Simulation summary

monoclinic AgGeSb₂ (Pm, monoclinic); r2SCAN+rVV10; mean atomic volume 25.7 Å³ per atom
trigonal caesium antimony bromide (Cs₃Sb₂Br₉) (P3̄m1, trigonal); HSEsol; mean atomic volume 37.1 Å³ per atom; vs measured: volume = 37.80 Å³/atom (diffraction)
tetragonal Mn₂Al (I4/mmm, tetragonal); r2SCAN; mean atomic volume 13.5 Å³ per atom
Sn4Si (P-3m1); r2SCAN; mean atomic volume 31.3 Å³ per atom
BiOF (P4122); r2SCAN; mean atomic volume 20.1 Å³ per atom; vs measured: BiOF (P4/nmm): volume = 14.66 Å³/atom (diffraction)
LiVN2 (Pmc21), no spin; r2SCAN; mean atomic volume 10.1 Å³ per atom
CrV7Si3BO16 (R3m); r2SCAN; mean atomic volume 9.4 Å³ per atom
orthorhombic Sr₅ZnP₄ (Cmcm, orthorhombic), non-spin-polarized; r2SCAN; mean atomic volume 29.5 Å³ per atom
trigonal VNiP₈ (P3̄1c, trigonal); r2SCAN; mean atomic volume 14.7 Å³ per atom
LaYTiO5 (P21/c); r2SCAN; mean atomic volume 12.5 Å³ per atom
triclinic MnHf₂TaN₅ (P1, triclinic); r2SCAN; mean atomic volume 12.6 Å³ per atom
BaZr4Si2 (Pbcm); r2SCAN; mean atomic volume 25.3 Å³ per atom
monoclinic Pd₂SnBi₂ (P2₁/m, monoclinic); r2SCAN+rVV10; mean atomic volume 22.7 Å³ per atom
orthorhombic ordered In₀.₅Al₁.₅O₃ (Pnma, orthorhombic); HSE06; mean atomic volume 10.5 Å³ per atom
Ba2CaGe2 (Pnma); r2SCAN; mean atomic volume 33.3 Å³ per atom
tetragonal FeAuSi₂ (P4/mmm, tetragonal); r2SCAN; mean atomic volume 14.2 Å³ per atom
tetragonal CaB₂C₂ (P4/mbm, tetragonal); r2SCAN+rVV10; mean atomic volume 10.6 Å³ per atom
triclinic AgFeF₅ (P1̄, triclinic); r2SCAN+U; mean atomic volume 14.0 Å³ per atom
triclinic OsSb₂O₆ (P1̄, triclinic); r2SCAN; mean atomic volume 12.6 Å³ per atom
TiGeO3 (R-3); r2SCAN; mean atomic volume 14.6 Å³ per atom
ZnAl2SiO6 (Cmce); r2SCAN; mean atomic volume 9.4 Å³ per atom
orthorhombic Sr₃Cu₄Tc₂O₉ (Cmme, orthorhombic); r2SCAN+U; mean atomic volume 15.0 Å³ per atom
hexagonal CuMgNiCoSe₄ (P6₃/mmc, hexagonal); r2SCAN+rVV10; mean atomic volume 17.4 Å³ per atom
tetragonal VPd₆Te₂ (I4mm, tetragonal); r2SCAN; mean atomic volume 18.2 Å³ per atom
brannerite-type manganese(II) metavanadate; r2SCAN+U; mean atomic volume 11.3 Å³ per atom; vs measured: volume = 11.39 Å³/atom (diffraction)
tetragonal La₃ZrN₄ (I4₁/acd, tetragonal); r2SCAN; mean atomic volume 16.5 Å³ per atom
rhombohedral Y₃Rh₂Sb₃ (R3̄m, rhombohedral); r2SCAN; mean atomic volume 23.7 Å³ per atom
monoclinic Ag₂ZnPtS₄ (P2₁/c, monoclinic); r2SCAN+rVV10; mean atomic volume 18.4 Å³ per atom
Bh CoPt (P6̄m2, hexagonal); r2SCAN; mean atomic volume 13.4 Å³ per atom; vs measured: CoPt (P4/mmm): volume = 13.34 Å³/atom (diffraction)
cubic Co₆NiPt (Fm3̄m, cubic); r2SCAN; mean atomic volume 11.5 Å³ per atom
Al2NbVTe6 (P-1); r2SCAN+rVV10; mean atomic volume 28.2 Å³ per atom
Sc3Ge (Pnma); r2SCAN; mean atomic volume 22.3 Å³ per atom